| Formula | Symmetry | Case | Method | Remark | Result | experiment |
|---|---|---|---|---|---|---|
| TiO2-II | - | La substitutional on Ti, 1-in-8 replacement | DFT (r2SCAN) | - | total magnetization of the cell 1 μ_B; maximum local spin moment 0.356 μ_B | - |
| ZrNbSn2S8 | Pm | Ga substitutional on Sn (site 2 of 2), 1-in-8 replacement | r²SCAN+D3(BJ)+SOC | doubtful: it includes the strain energy of another functional's geometry | substitution energy E_sub -0.40 eV | - |
| La4CoBi2 | I4/mmm | (100) surface, 9.9 Å film | DFT (r2SCAN) | - | γ_surf 0.74 J/m^2 | - |
| monoclinic FeAsO4 | - | - | DFT (PBEsol) | not the ground state | volume per atom 12.6 Å³ per atom | volume = 12.36 Å³/atom (diffraction) |